First-principles data

We ran rVV10 on Nd3Ni13B2 (P6/mmm) and found that its energy of formation is -0.36 eV/atom.

When Hg7InS6Cl5 (P-1) is calculated with revPBE+D3, the energy of formation is -0.51 eV/atom.

When V6O13 (C2/m) is calculated with r2SCAN0, the elastic constant C33 is 296 GPa, the elastic constant C44 is 66.0 GPa and the elastic constant C66 is 58.9 GPa.

We ran optB86b-vdW on α-Ti and found that its elastic constant C33 is 194 GPa, its elastic constant C44 is 42.1 GPa and its elastic constant C66 is 48.7 GPa. Experiment gives it a C33 of 180.7 GPa (single crystal, 300 K), a C44 of 46.5 GPa (experimental value quoted from Landolt-Börnstein) and a C66 of 35 GPa (hcp).

We ran r2SCAN+rVV10 on CsNbB2O6 (Pmn2_1) and found that its cohesive energy is 6.47 eV per atom.

When Li2GeO3 (Cmc2_1) is calculated with r2SCANh (remark: of the electrons alone, at long wavelengths), the refractive index is 1.67 and the birefringence is 0.0317. When Li2GeO3 (Cmc21) is measured, the refractive index is 1.73 (orthorhombic, at 589 nm).

We ran vdW-DF2 on spinel ZnGa2O4 and found that its energy of formation is -1.88 eV/atom.

When zinc-blende AlSb is calculated with revPBE+D3, the longitudinal speed of sound is 4.72 km/s, the transverse speed of sound is 2.62 km/s and the Debye temperature is 282 K. When it is measured, the longitudinal speed of sound is 4.91 km/s, the transverse speed of sound is 2.84 km/s and the Debye temperature is 292 K (referred to 0 K).

When Cs2ZnGe3Se8 (P2_12_12_1) is calculated with BEEF-vdW, the volume is 34.3 Å³/atom. In the lab, it shows a volume of 30.14 Å³/atom (293 K, diffraction).

We ran evGW0 on Pb7Bi4Se13 (C2/m) (geometry from r2SCAN plus rVV10 nonlocal correlation) and found that its computed least direct gap is 1.02 eV. When it is measured, the band gap is 0.29 eV (monoclinic).

When Sr-åkermanite (Sr2MgSi2O7) (P-42_1m) is calculated with HSE06, the computed band gap is 6.30 eV. Experiment gives it an optical gap of 7.29 eV (powder, 10 K, host exciton peak in synchrotron VUV excitation spectrum).

We ran rVV10 on half-Heusler TiNiSn and found that its computed band gap is 0.46 eV.